Computed values

AlIn3Sc2N6 (Pm), under uniaxial strain of +1% in the [100] direction by DFT (r2SCAN) => theoretical band gap Eg 2.14 eV
ordered In0.5Ga0.5N (Cm), under uniaxial strain of -1.5% in the [010] direction by HSE06@PBE => theoretical band gap Eg 1.31 eV; vs experiment: In0.5Ga0.5N (alloy, wurtzite, P63mc): band gap 1.75 eV (film, 295 K, optical absorption)
NbSrO3 (Pm-3m), at a pressure of 10 GPa by DFT (PBEsol) => theoretical band gap Eg 0.00 eV
Mg6S4TeSe (P3), -1.2% biaxial strain in the (0001) plane by PBE0@PBE => theoretical band gap Eg 4.30 eV
antifluorite beryllium carbide by hybrid DFT (HSE06) => theoretical band gap Eg 1.92 eV
rutile magnesium fluoride, biaxially strained by +3% in the (001) plane by PW91 => theoretical band gap Eg 6.54 eV; vs experiment: unstrained MgF2 (P42/mnm): band gap 12.2 eV
SnSSe (P3m1), P3m1 order with 10% unlike pairs by r2SCAN+D3(BJ) => theoretical band gap Eg 0.91 eV; vs experiment: SnSSe (alloy, P-3m1): band gap 1.59 eV (nanostructure, diffuse reflectance)
In3Ag7 (P3m1) by DFT (PBE) => theoretical band gap Eg 0.00 eV
ilmenite-type lithium niobate (R-3), biaxially strained by +2.4% in the (0001) plane by HSE06@PBE => theoretical band gap Eg 5.84 eV; vs experiment: unstrained LiNbO3 (R3c): band gap 4.0 eV (approximate)
Ge3N4 (P31c), -1% uniaxial strain along [0001] by HSE06@PBE => theoretical band gap Eg 3.38 eV
SnCdTl2Te4 (I-42m) by MS2 => theoretical band gap Eg 0.58 eV
SnTiO4 (I-4m2) by DFT (r2SCAN) => theoretical band gap Eg 2.72 eV
wolframite-type scandium tantalate, biaxially strained by -3% in the (001) plane by BLYP => theoretical band gap Eg 3.83 eV
ZrSnPtSe6 (R3) by HSE06@PBE => theoretical band gap Eg 1.14 eV
AlAgSb4O12 (P2/m), +6.75% shear, axes [100] and [010] by DFT (PBEsol) => theoretical band gap Eg 0.00 eV
InY2N3 (P-3m1), at a pressure of 5 GPa by DFT (PBEsol) => theoretical band gap Eg 1.22 eV